Simulation summary

[PBE] Zr2CO in R-3m, (10-10) surface plane, 5.7 Å film: workfunction = 3.81 eV
[PBE] CaMgC2N4 in C2/m, (010) surface plane, 3.4 Å film: computed electronic band gap = 3.96 eV
[MEAM (force field)] B2 PdCu in Pm-3m: V/N = 12.7 Å³ per atom; vs experiment: volume 13.34 Å³/atom (diffraction)
[PBE+D3(BJ)] BiSb3STe5 in Cm: mean interlayer distance = 6.198 Å
[SevenNet-l3i5 (machine-learned potential)] GeCSi8 in P1: V/N = 18.5 Å³ per atom
[r2SCAN] HfPtSe3Te, P on the Te site (next to 1 Hf and 2 Pt) in a sheet, 25% P: density of states within about 0.4 eV of the Fermi energy = 0.149 states/eV per atom
[WC] Ru2NiPt3Al6 in Cm (remark: doubtful: it includes the strain energy of another functional's geometry): E_form = -0.85 eV per atom
[PBE] LiBC5 in Amm2, neutral C vacancy (site 3 of 3), 28-atom cell: average displacement of first-nearest-neighbor atoms away from the defect site = 0.048 Å, maximum host-atom displacement Δr_max = 0.171 Å
[MS2] Ca3Ag3As2P in P-62m (remark: doubtful: it includes the strain energy of another functional's geometry): E_form = -0.78 eV per atom
[PBE] Sn4GeC3 in P-43m: a-axis length = 5.375 Å, crystallographic density D_x = 6.239 g/cm3, ⟨d_NN⟩ = 2.303 Å, Sn–neighbour distance averaged over the 4 closest atoms = 2.332 Å
[PBE] CaAgP in P-62m, neutral P vacancy (next to 6 Ag and 3 Ca), 27-atom cell, from the pure elements: ΔE_f = 2.00 eV
[LDA] L21 TiRu2Al, Zn on the Al site, 1 in 8 (remark: doubtful): density of states within about 0.4 eV of the Fermi energy = 0.751 states/eV per atom